Simulation summary

crystal & symmetry & system & method & remark & result & expt. \\
\hline
In2Al3P5 & I-4m2 & - & DFT (PBEsol) & - & transverse elastic wave velocity in the polycrystal 3.368 km/s; Debye temperature (elastic) 397.3 K & - \\
NaGaSTe & P-3m1 & - & DFT-LDA & - & average volume per atom 25 Å³/atom & - \\
AlGaN2 & Pmc2_1 & - & evGW0@r2SCAN & - & calculated electronic band gap 4.8 eV & - \\
Ag3TiF7 & R3m & ε = +2% along [11-20], all other strain components zero & r2SCAN meta-GGA & - & mean NN distance 2.063 angstrom; minimum first-shell distance around F 1.918 angstrom; longest F–neighbour distance in the first coordination sphere 1.982 angstrom & - \\
BaPtInSn2 & Imm2 & (001) biaxial strain, ε = +1.6% & PET-OMAD-S (machine-learned potential) & - & lowest zone-centre optic mode frequency (negative when imaginary) 49.35 cm⁻¹ & - \\
Hf4Au4InGa3 & P-43m & at 4 GPa & HSE06 hybrid DFT & - & a 6.227 angstrom; crystal density 12.56 g/cm³; mean NN distance 2.682 angstrom; minimum first-shell distance around Ga 2.682 angstrom; longest Ga–neighbour distance in the first coordination sphere 2.682 angstrom; relative volume change -2.812 % & - \\
YAgCuIn & F-43m & with the lattice vectors of ScAgCuIn & DFT (PBEsol) & - & dimensionless electron–phonon coupling λel-ph 0.271; electronic MFP λe (T = 300 K) 11.23 nm & - \\
Ti4Mn & I4/m & - & TASK & - & DOS within ~0.2 eV of EF 1.031 states/eV per atom & - \\
calcite calcium carbonate & R-3c & pressurized to 16 GPa & DFT (PBEsol) & - & average volume per atom 10 Å³/atom & CaCO3 (R-3c) at ambient pressure: volume = 12.27 Å³/atom (diffraction) \\
tin(IV) sulfide (SnS2) & Pbca & - & DFT (PBEsol) & without LO-TO splitting & highest-frequency Γ mode without LO–TO splitting 338 cm⁻¹ & SnS2 (P-3m1): highest zone-centre phonon = 339 cm⁻¹ (single crystal, room-temperature far-infrared reflectivity) \\
Zn4SSeTe2 & Cm & -1.5% axial strain in the [010] direction & PET-OMat-S (machine-learned potential) & without LO-TO splitting & highest-frequency Γ mode without LO–TO splitting 279 cm⁻¹ & - \\
SrTaN2 & R-3m & - & PET-OMat-S (machine-learned potential) & without LO-TO splitting & highest-frequency Γ mode without LO–TO splitting 560 cm⁻¹ & - \\